Calculated properties

RbPb2Cl5 (P2_1/c, No. 14) | optB86b-vdW | theoretical band gap 3.58 eV; vs measured: band gap 4.83 eV (monoclinic)
PrScO3 (Pnma) | RPBE (remark: 4f levels left out) | theoretical band gap 4.31 eV; vs measured: band gap 4.74 eV
spinel CdIn2O4 (Fd-3m, No. 227), on the r2SCAN structure | B3LYP | theoretical band gap 2.83 eV
NaAsS2 (P2_1/c, No. 14), on the r2SCAN structure | LC-ωPBE | theoretical band gap 6.53 eV; vs measured: band gap 2.23 eV
rock-salt RbF (Fm-3m) | HSE06 | theoretical band gap 7.51 eV; vs measured: band gap 10.4 eV
CuP2 (P21/c), on the r2SCAN structure | HSE06 | theoretical band gap 1.53 eV; vs measured: band gap 1.55 eV (optical absorption edge at room temperature)
CsBiGeS4 (P2_1/c, No. 14), on the r2SCAN+rVV10 structure | PBE0 | theoretical band gap 3.25 eV; vs measured: CsBiGeS4 (monoclinic): band gap 2.28 eV
LuCd4O(BO3)3 (Cm) | HSEsol | theoretical band gap 3.73 eV
orthorhombic SrPbO3, on the r2SCAN structure | an optimally tuned hybrid with spin-orbit coupling | theoretical band gap 1.64 eV; vs measured: band gap 1.76 eV (optical)
LiClO4 (Pnma, No. 62) | PBE0 | theoretical band gap 9.20 eV
half-Heusler TiNiSn (F-43m) | r²SCANh | theoretical band gap 0.87 eV
CsNbB2O6 (Pmn2_1, No. 31), on the r2SCAN structure | DD-r²SCANH with spin-orbit coupling | theoretical band gap 6.43 eV